With PET-MAD-S 1.6 (machine-learned potential), we obtain for ordered Ti₀.₅Hf₀.₅O₂ (Cmmm) a volume of 11.5 Å³ per atom. Calculations on titanium monocarbide (TiC) (P6₃/mmc) with PBEsol yield a volume of 11.8 Å³ per atom. In experiments on TiC (Fm-3m), the volume is 10.13 Å³/atom (diffraction). Calculations on B2 MnPd (Pm-3m) (+2% uniaxial strain along [001]) with PBE yield a net moment of 0.00 μB per atom. With PBE, we obtain for a nanosheet of TiCdCl₆ (+2.4% biaxial strain in its plane) (remark: without LO-TO splitting) a top optical phonon of 353 cm⁻¹. Calculations on ZrCo₂Si₆ (P3̄m1) with PBEsol yield an energy of formation of -0.56 eV per atom. With LDA, we obtain for PbSiC2 (Pmm2) (at 2 GPa) a volume of 14.4 Å³ per atom. Calculations on Sn₂TiZrTe₈ (P2/m) with PBE+D3(BJ) yield a density of states within about 0.4 eV of the Fermi level of 0.553 states/eV per atom. Calculations on ordered AgBr₀.₅I₀.₅ (R3m) with PBEsol (remark: without LO-TO splitting) yield a top optical phonon of 139 cm⁻¹. With PBE, we obtain for D03-ordered triiron aluminide a net moment of 1.52 μB per atom. In experiments on it, the saturation moment per atom is 1.3 μB. With LAK, we obtain for NbMo3Se8 (Pmm2) (-1.5% biaxial strain in the (001) plane) (remark: doubtful) a density of states within about 0.4 eV of the Fermi level of 0.247 states/eV per atom. Calculations on TiMg₂GeO₆ (R3) (+1% biaxial strain in the (0001) plane) with BLYP (remark: doubtful) yield a hole mass (harmonic mean over directions) of 1.849 m_e. With PBE, we obtain for Hg₃Sb₂ (Pn3̄m) (on the lattice of Cd3Sb2) a calculated band gap of 0.00 eV. With B3LYP, we obtain for TiSiN₂O (Cc) (+2.4% biaxial strain in the (010) plane) a calculated smallest direct gap of 3.958 eV. Calculations on B2 RhMn (+1% biaxial strain in the (001) plane) with MACE-MPA-0 (machine-learned potential) yield a volume of 14.3 Å³ per atom. In experiments on unstrained RhMn (Pm-3m), the volume is 14.20 Å³/atom (diffraction). With MACE-MPA-0 (machine-learned potential), we obtain for Zn₂Cd₃MgO₆ (P3m1) (P3m1 order with 12% unlike pairs) a bulk modulus of 101 GPa. With r2SCAN, we obtain for Al₂InSc₂N₅ (Immm) (-3% uniaxial strain along [100]) a mean electron mass of 0.70 electron masses. With PBE+U, we obtain for SnMg₂SiO₆ (R3) a volume of 10.3 Å³ per atom. Calculations on Sn₃S₅Se (P3m1) (-1% uniaxial strain along [11-20]) with PBE+D3(BJ) yield a lattice constant a of 3.693 Å, a lattice constant c of 17.57 Å, a density of 4.794 g/cm³, a mean distance to the nearest neighbour of 2.594 Å, a shortest distance from Se to its first shell of neighbours of 2.681 Å and a longest distance from Se to its first shell of neighbours of 2.690 Å. Calculations on MnSiCO (Cm) with PBE yield a lattice constant a of 5.346 Å, a lattice constant b of 3.145 Å, a lattice constant c of 5.382 Å, a density of 4.076 g/cm³, a mean distance to the nearest neighbour of 1.858 Å and a β of the conventional cell of 90.21 °. With HSE06@PBE, we obtain for wurtzite AlAs (P63mc) (+1% biaxial strain in the (0001) plane) a calculated smallest direct gap of 2.235 eV. As measured, unstrained AlAs (zinc blende, F-43m) has a smallest direct gap of 2.9 eV (photoresponse of surface barrier contact). Calculations on Nb₂SrBaO₆ (P4/mmm) with r2SCAN yield a volume of 13.5 Å³ per atom. Calculations on ZnHgMgTe₃ (C222) with SevenNet-l3i5+D3(BJ) (machine-learned potential) yield a volume of 32.1 Å³ per atom. With PW91+SOC, we obtain for a nanosheet of YLaGeI₂ (remark: doubtful) an electron affinity of 4.52 eV. Calculations on Hg2SeTe (P-4m2) with PBEsol (remark: doubtful) yield a shear modulus (Hill average) of 12.47 GPa, a Young's modulus (Hill average) of 34.31 GPa, an elastic constant C11 of 68.44 GPa, an elastic constant C12 of 30.11 GPa, an elastic constant C13 of 40.81 GPa and an elastic constant C33 of 55.68 GPa.